DFT results

| Crystal | Symmetry | System | Method | Remark | Calculated band gap [eV] | observed |
|---|---|---|---|---|---|---|
| trigonal Al2C2MoNb3 | P3m1 | - | HSE03 | - | 0.00 | - |
| InGa2Al2P3Sb2 | Cm | - | GGA-PBEsol | doubtful: the gap is so narrow that the bands may be crossed or inverted | 0.06 | - |
| GeSi7C8 | F-43m | on the lattice of SnSi7C8 | GGA-PBEsol | - | 1.36 | - |
| hexagonal LiSe2Ta | P-6m2 | - | optB88-vdW | - | 0.60 | - |
| NbNi3 | Pmmn | +1% uniaxial strain along [010] | r²SCAN | - | 0.00 | - |
| tetragonal NaF (sodium fluoride) | I4/mmm | - | HSE | - | 7.37 | NaF (Fm-3m): band gap = 11.5 eV |
| tetragonal CuGeTa | P4/nmm | - | HSE | - | 0.00 | - |
| monoclinic AgAl4Mg | C2/m | - | HISS+SOC | - | 0.00 | - |
| rhombohedral BaH2Pd | R-3m | - | vdW-DF-cx | - | 1.06 | - |
| BeMg3SeTeS2 | Cm | -1.6% uniaxial strain along [010] | DD-r2SCANH+SOC | - | 4.04 | - |
| trigonal Br6ScSnTl | P312 | uniaxial ε_[1-100] = +1.5%, ε_⊥ = 0 | GGA-PBEsol | - | 2.44 | - |
| trigonal AlGa3N2P2 | P3m1 | - | HSE | - | 0.00 | - |
| hexagonal GePd3Pt3Si2 | P-62m | - | HSE | - | 0.00 | - |
| orthorhombic TeO2 (tellurium(IV) oxide) | Fdd2 | at a pressure of 15 GPa | HSE | - | 4.30 | TeO2 (α, P41212) at ambient pressure: optical gap = 3.75 eV |
| triclinic AsS3ScSe | P1 | - | DD-RSH-CAM | - | 2.27 | - |
| tetragonal AgAu5Ga2 | I4/mmm | - | SOGGA | - | 0.00 | - |
| Ti4In3 | P6/mmm | - | HSE12s+SOC | - | 0.00 | - |
| hexagonal MoN2 (molybdenum dinitride) | P63/mmc | at a pressure of 10 GPa | PBEsol+DMFT | - | 1.23 | - |
| monoclinic IrO4Tl4 | C2/m | - | HSE | doubtful | 0.76 | - |
| Cd5STe4 | R3m | - | GGA-PBEsol | - | 0.26 | - |
| orthorhombic GeSn | Pmna | under uniaxial strain of -1% in the [010] direction | HSE | - | 0.00 | - |
| tetragonal Cd2Te5Zn3 | I-4m2 | - | r2SCAN0 | - | 2.75 | Cd0.4Zn0.6Te (alloy, zinc blende, F-43m): optical gap = 1.7 eV (film, direct; thermally evaporated, annealed at 400 C in Ar, UV-VIS-NIR spectroscopy) |
| orthorhombic Rb2S2Te | Cmc21 | - | B3PW91 | - | 2.35 | - |
| B1 calcium monotelluride | - | - | GW (G0W0@PBE) | - | 2.77 | optical gap = 4.1 eV |
| Zn4Se2STe | Pm | - | r²SCAN | - | 1.64 | - |
| tetragonal MoNb4 | I4/m | ε_biax = +1% in the (001) plane | HSE | - | 0.00 | - |
| rutile stannic oxide | P42/mnm | +2.4% shear, axes [001] and [110] | HISS | - | 4.38 | unstrained SnO2 (P42/mnm): band gap = 3.6 eV (bulk) |
| tetragonal NbRuTaV | P4mm | - | HSE | - | 0.00 | - |
| ZnIn2SnN4 | I-4 | - | r²SCAN | doubtful: the gap is so narrow that the bands may be crossed or inverted | 0.10 | - |
| MgSc2GeN4 | I-42m | - | r²SCAN | - | 3.20 | - |
| AlB2-type zirconium boride | - | - | N12-SX | - | 0.00 | - |
| Mg2NF | I41/amd | at 10 GPa | DSH | - | 5.10 | - |